Simulation summary

When SrAu2Se2 (space group C2/c) is calculated with PET-OMat-S (machine-learned potential) (remark: doubtful), the bulk modulus is 29 GPa. When Mo5W4Al (space group P4/mmm) is calculated with PBEsol, the density of states within about 0.2 eV of the Fermi energy is 0.683 states/eV per atom, the shear modulus (VRH average) is 114.6 GPa, the isotropic Young's modulus in the Voigt–Reuss–Hill (VRH) scheme is 300.2 GPa, the C11 is 460.3 GPa, the C12 is 170.7 GPa and the C13 is 180.5 GPa. We ran r²SCAN on greenockite (CdS) and found that its calculated lowest direct band-gap energy E_dir is 1.619 eV. When it is measured, the band gap is 2.4 eV (greenockite). When Ti3AlC2 (space group P63/mmc) is calculated with vdW-DF-cx, the density of states within about 0.4 eV of the Fermi energy is 0.325 states/eV per atom. When Zr2PdMn3Al2 (space group P3m1) is calculated with r²SCAN, the formation enthalpy is -0.33 eV per atom. We ran HSE06 on K2TlInSb2 (space group Cm) (constrained to the K2AlInSb2 lattice) and found that its average nearest-neighbor distance ⟨d_NN⟩ is 3.029 Å and its average nearest-neighbor distance at the 4-coordinate Tl site is 2.979 Å. We ran HSE06 on Y3RuZn3Ge2 (space group P-62m) and found that its volume is 19.6 Å³ per atom. When KAuH3 (space group I4/mmm) is calculated with PET-OMat-S (machine-learned potential), the bulk modulus is 14 GPa. When ZrCuAl (space group Imma) (on the lattice of TiCuAl) is calculated with HSE06, the calculated E_g is 0.00 eV. We ran r²SCAN on Au5Ag4Sb (space group P3m1) (at 16 GPa) and found that its volume strain ε_V is -11.28 %. When Ti2CuAl2 (space group R3m) (ε_[0001] = -1%, uniaxial) is calculated with PBEsol, the density of states within about 0.2 eV of the Fermi energy is 0.773 states/eV per atom, the elastic strain energy is 1.013 meV atom⁻¹ and the stress along the uniaxial loading direction (positive for tension) is -2.154 GPa. When Al2NiAg3 (space group C2/m) is calculated with r²SCAN, the density of states within about 0.2 eV of the Fermi energy is 0.327 states/eV per atom. When Ba4BiO6 (space group R-3c) is calculated with HSE12s+SOC, the density of states within about 0.4 eV of the Fermi energy is 0.229 states/eV per atom. When In2Ga5As6Sb (space group R3m) is calculated with PET-OMat-S (machine-learned potential) (remark: without LO-TO splitting), the highest-frequency Γ mode without LO–TO splitting is 251 cm-1. We ran rSCAN on IrRhNi2Al4 (space group R-3m) (remark: doubtful: it includes the strain energy of another functional's geometry) and found that its formation enthalpy is -0.86 eV per atom. When Fe3Se4 (space group Fd-3m) is calculated with HSE06 (remark: not the ground state), the net spin moment is 1.71 μB per atom. Experiment gives Fe3Se4 (C2/m) a saturation moment per atom of 0.09857 μB (experimental value quoted from Adachi 1961). We ran PBEsol on Ca2Ti2As2OCl2 (space group I4/mmm) (-0.75% (001) biaxial strain) and found that its lattice strain Δd/d_0 of the (001) planes is 0.532 %. We ran MACE-MPA-0 (machine-learned potential) on HfTi4MoSi4 (space group P4/m) (ε_[110] = +2.4%, uniaxial) and found that its volume is 15.5 Å³ per atom. When Sr2Bi2O2Se3 (space group C2/m) (-1.5% biaxial strain in the (001) plane) is calculated with PBEsol, the volume is 23.5 Å³ per atom. Experimentally, unstrained Sr2Bi2O2Se3 (P21/c) has a volume of 24.33 Å³/atom (295 K, diffraction). We ran r²SCAN on Fe5CoNi (space group R3m) (+3% (10-10) biaxial strain) and found that its density of states within about 0.2 eV of the Fermi energy is 0.728 states/eV per atom, its spin polarization ratio near the Fermi energy is -64.84 % and its maximum local spin moment is 2.800 μ_B. When Rh8Co (space group I4/mmm) (at 2 GPa) is calculated with PBEsol (remark: doubtful: the cells may be in different spin or electronic states, so their differences needn't come from the stated change), the volume strain ε_V is -0.245 %. We ran GAM on ZrW2MoSe3S5 (space group Pm) (ε_[100] = +1%, uniaxial) and found that its density of states within about 0.4 eV of the Fermi energy is 0.296 states/eV per atom. We ran PET-OMat-S (machine-learned potential) on SnGe12C3 (space group Pm) and found that its Debye temperature Θ_D from the average sound velocity is 333.8 K. We ran r²SCAN on La2ScInN (space group P4/mmm) and found that its volume is 24.3 Å³ per atom. We ran PBEsol on Sc4FePt (space group P4/mmm) (remark: doubtful) and found that its lattice parameter c is 11.58 Å. We ran PBEsol on WCrO6 (space group P4/nmm) and found that its density of states within about 0.4 eV of the Fermi energy is 0.121 states/eV per atom. When TiAgAl (space group P63/mmc) is calculated with LDA, the min. optical phonon freq. at Γ (imag. as negative) is 78.47 cm-1. When KMnAs (space group P4/nmm) (at p = 4.5 GPa) is calculated with PBEsol, the bulk modulus is 49 GPa. We ran HSE06+D3 on ordered Hf0.5Zr0.5S1.75Se0.25 (space group P3m1) (+2% axial strain along [0001] at fixed cross-section) and found that its calculated E_g is 1.16 eV. When YCrFeCoC (space group Pmmm) (-4.5% (001) biaxial strain) is calculated with LDA (remark: doubtful), the volume is 10.9 Å³ per atom. We ran MACE-MPA-0 (machine-learned potential) on MnRhZn6 (space group Fm-3m) and found that its v_L (polycrystal) is 4.613 km/s, its transverse sound velocity v_t of the polycrystalline aggregate is 2.380 km/s and its Debye temperature Θ_D from the average sound velocity is 329.1 K. When MoIr3 (space group I4/mmm) is calculated with PBEsol+DMFT, the max. long-lived d moment (PM state) is 0.117 μ_B, the largest instantaneous d-electron local moment is 1.758 μ_B and the quasiparticle mass enhancement is 1.042.